Formula	Space group	Case	Functional	Remark	Result	measured
Mn2Co4GeSb	P4/mmm	-	HSE	-	net magnetic moment 1.41 μB/atom	-
In5Ga2AlN8	P3m1	shear strain of +3.38% between the [1-100] and [11-20] directions	LDA	-	calculated smallest direct gap 0.163 eV	-
Sc2RuCu	Fm-3m	-	r²SCAN	-	bulk modulus 125 GPa	-
ZrSc2Ti3Sn3	Amm2	-	BEEF-vdW	-	formation energy -0.37 eV/atom	-
ScCuTe2	R-3m	-	SG4	-	volume 23.0 Å³/atom	-
ZrPt4S7Se3	P3m1	+0.8% biaxial strain in the (0001) plane	r2SCAN+rVV10	-	volume 20.2 Å³/atom	-
Fe7InAl4	P-3m1	-	HISS	-	calculated band gap 0.00 eV	-
Ru2Pd8Ga	C2/m	-	GGA-PBEsol	-	formation energy -0.08 eV/atom	-
CrCo2Zn3	Cmmm	-	BEEF-vdW	-	net magnetic moment 0.84 μB/atom	-
HfNb2Ta6C6	Immm	-	PET-MAD-S 1.6 (machine-learned potential)	-	formation energy -0.74 eV/atom	-
InGa5P2Sb4	P3m1	(0001) biaxial strain, ε = -0.75%	GGA-PBEsol	-	energy relative to the unstrained cell 1.298 meV/atom; mean in-plane stress, positive in tension -0.952 GPa	-
C9H3Cl2NO2S	C2/c	under 4.5 GPa pressure	LDA	-	mean electron effective mass 4.18 m_e	-
selenium	C2221	-1% strain applied along the [010] axis	LDA	doubtful: it relaxed to a cell whose proportions differ from the given one's by over 8%	volume 24.6 Å³/atom	unstrained Se (P21/c): volume = 29.25 Å³/atom (150 K, diffraction)
vanadium disulfide	P-3m1	-	r2SCAN+rVV10	-	density of states within about 0.2 eV of the Fermi level 0.737 states/eV per atom; mean Fermi velocity 3.063 10⁵ m/s	-
Mn2CoSn	F-43m	under 10 GPa pressure	r²SCAN	-	net magnetic moment 2.20 μB/atom	Mn2CoSn (F-43m) at ambient pressure: saturation moment per atom = 0.745 μB (polycrystal, 5 K, SQUID)
TiIr2Ga	I4/mmm	-	rSCAN	-	density of states within about 0.2 eV of the Fermi level 0.240 states/eV per atom; mean Fermi velocity 7.652 10⁵ m/s	-
SrYFe2O5	P4/mmm	-	PBEsol+DMFT	-	largest lasting moment of a d shell in the paramagnet 4.113 μB; largest instantaneous moment of a d shell 4.177 μB	-
LaGd3Cd12	P-6m2	-	HSE	-	net magnetic moment 1.39 μB/atom	-
EuNi2Ga	P63/mmc	-	GGA-PBEsol	-	net magnetic moment 1.72 μB/atom	-
hexagonal Mn3Ge	P63/mmc	+0.75% uniaxial strain along [0001]	r²SCAN	-	density of states within about 0.2 eV of the Fermi level 0.730 states/eV per atom; largest spin moment on one atom 3.523 μB; energy relative to the unstrained cell 0.549 meV/atom; uniaxial stress, positive in tension 1.154 GPa	unstrained Mn3Ge (hexagonal, breathing kagome, P63/mmc): ordered moment = 2.2 μB (for Mn, 10 K, polarized neutron diffraction)
Lu3PbC	Pm-3m	on the lattice of Lu3SnC	HSE	-	calculated band gap 0.00 eV	-
WMoS4	-	isolated sheet	HSEsol	-	calculated smallest direct gap 2.182 eV	-
MnRe2O8	P-3m1	-	PBEsol+SOC	not the ground state	largest spin moment on one atom 4.350 μB; largest orbital moment on one atom, in size 0.017 μB	-
KAgRuCl6	P312	-	MACE-MPA-0 (machine-learned potential)	without LO-TO splitting	highest zone-center phonon frequency 301 cm-1	-
YCu	Cmcm	using the YAu cell parameters	r²SCAN	-	transverse speed of sound in a polycrystal 1.489 km/s; elastic Debye temperature 173.9 K	unstrained YCu (Pnma): Debye temperature = 260 K (calorimetric, calorimetry 2-80 K)
CdSc2Zr	P4/mmm	(001) biaxial strain, ε = +0.75%	PET-OMat-S (machine-learned potential)	-	volume 23.1 Å³/atom	-
cesium hexachlorotantalate	R-3	-	r²SCAN	-	calculated smallest direct gap 3.136 eV	-
perovskite KYbF3	-	-	HSE	doubtful	hole mass (harmonic mean over directions) 1.175 m_e	-
Sc4AgNi2Mg	R-3m	-	GGA-PBEsol	-	calculated band gap 0.00 eV	-
NbAu4	I4/m	-	GGA-PBEsol	-	elastic constant C33 217.1 GPa; elastic constant C44 42.96 GPa; Poisson's ratio (Hill average) 0.421; longitudinal speed of sound in a polycrystal 3.672 km/s; transverse speed of sound in a polycrystal 1.359 km/s; elastic Debye temperature 178.8 K	-
platinum monogermanide	P63/mmc	-	r²SCAN	-	formation energy -0.45 eV/atom	PtGe (Pnma): formation enthalpy = -90.79 kJ/mol, or -0.4705 eV/atom (direct synthesis calorimetry)
Mg4Zn3O7	R-3m	under 4 GPa pressure	r²SCAN	-	mean electron effective mass 0.37 m_e	-